Calculated properties

Within PBE+D3(BJ), monoclinic ordered Mg0.5Cd0.5Cl2 [C2/m, #12] is found to have a lattice constant a of 11.84 Å, a lattice parameter b of 3.722 Å, a unit cell dimension c of 6.497 Å, a theoretical density of 3.286 g cm⁻³, a ⟨dNN⟩ of 2.538 Å and a β (conventional cell) of 100.6 degrees.
Within PBEsol, a Ge_Al center in rhombohedral AlGaO3 [R3c, #161] (1 of 8 replaced) is found to have a lattice constant a of 4.928 Å, a unit cell dimension c of 13.28 Å, an average distance from the impurity site to the 6 nearest atoms of 2.023 Å and an atomic volume change ΔΩ/Ω0 of 2.198 %.
Within PBEsol, cubic Fe [Fm-3m, #225] (remark: doubtful) is found to have a lattice constant a of 3.402 Å, a theoretical density of 9.419 g cm⁻³, a ⟨dNN⟩ of 2.406 Å and a shortest interatomic contact of 2.406 Å. As measured, Fe (Fm-3m) has a = 3.577 Å (nanostructure). As measured, Fe (cubic) has a density of 7.86 g/cm³ (293 K).
Within r²SCAN, HfTi4N5 [R-3m] is found to have a lattice constant a of 3.046 Å and a unit cell dimension c of 37.09 Å.
Within PBEsol, rhombohedral ordered Ga0.75Al0.25Sb [R3m, #160] is found to have a lattice constant a of 4.334 Å and a unit cell dimension c of 42.42 Å.
rhombohedral GeBi2S2Te2 [R3m, #160] was studied in rev-vdW-DF2, where its lattice constant a equals 4.157 Å, its unit cell dimension c equals 39.85 Å, its theoretical density equals 6.763 g cm⁻³, its ⟨dNN⟩ equals 2.880 Å and its mean spacing of neighbouring layers equals 13.29 Å.
A Ba_K center in trigonal kalsilite (AlKSiO4) (16.7% Ba doping) was studied in r²SCAN, where its lattice constant a equals 5.174 Å, its unit cell dimension c equals 8.756 Å, its average distance from the impurity site to the 9 nearest atoms equals 2.916 Å and its atomic volume change ΔΩ/Ω0 equals 0.662 %.
Within LDA, a Ge_Si center (site 1 of 2) in orthorhombic PdPtSi2 [Pmn21, #31] (1 of 16 replaced) is found to have a lattice constant a of 3.521 Å, a lattice parameter b of 5.569 Å, a unit cell dimension c of 5.971 Å, an average distance from the impurity site to the 8 nearest atoms of 2.625 Å and an atomic volume change ΔΩ/Ω0 of 0.533 %.
Si substituting for In in CdIn2O4 [I41/amd] (1 in 8) was studied in PBE, where its lattice constant a equals 6.528 Å, its unit cell dimension c equals 9.214 Å, its average distance from the impurity site to the 6 nearest atoms equals 1.871 Å and its atomic volume change ΔΩ/Ω0 equals -3.358 %.
Pb substituting for Ga (site 1 of 2) in GeGa2Sb2Te7 [P3m1] (1 in 8) was studied in rVV10, where its lattice constant a equals 4.282 Å, its unit cell dimension c equals 23.65 Å, its average distance from the impurity site to the 6 nearest atoms equals 3.181 Å and its atomic volume change ΔΩ/Ω0 equals 1.723 %.
Within PBEsol, L12 Pd3Ti is found to have a lattice constant a of 3.870 Å. In the lab, Pd3Ti (Pm-3m) shows a = 3.82 Å (diffraction).
Within r²SCAN, Ta substituting for Sc in Sc [Fm-3m] (1 in 27) is found to have a lattice constant a of 4.620 Å, an average distance from the impurity site to the 12 nearest atoms of 3.158 Å and an atomic volume change ΔΩ/Ω0 of -1.779 %.
A Si_Ga center (site 3 of 3) in monoclinic ordered Ga1.5Al0.5O3 [Cm, #8] (1 of 9 replaced) was studied in PBEsol, where its lattice constant a equals 12.20 Å, its lattice parameter b equals 3.000 Å, its unit cell dimension c equals 5.791 Å, its average distance from the impurity site to the 4 nearest atoms equals 1.663 Å and its atomic volume change ΔΩ/Ω0 equals 0.621 %.
Within PBE, rhombohedral BiFeO3 [R3c] is found to have a lattice constant a of 5.620 Å and a unit cell dimension c of 14.03 Å. When BiFeO3 (R3c) is measured, a = 5.588, c = 13.867 Å (trigonal).
Within PBEsol, monoclinic ordered PdGe0.5Si0.5 [P21/m, #11] is found to have a lattice constant a of 5.667 Å, a lattice parameter b of 3.473 Å, a unit cell dimension c of 6.175 Å and a β (conventional cell) of 90.09 degrees.
HfZr2N3 [C2/m] was studied in PBE, where its lattice constant a equals 14.12 Å, its lattice parameter b equals 3.232 Å, its unit cell dimension c equals 6.478 Å, its theoretical density equals 9.298 g cm⁻³, its ⟨dNN⟩ equals 2.265 Å and its β (conventional cell) equals 103.2 degrees.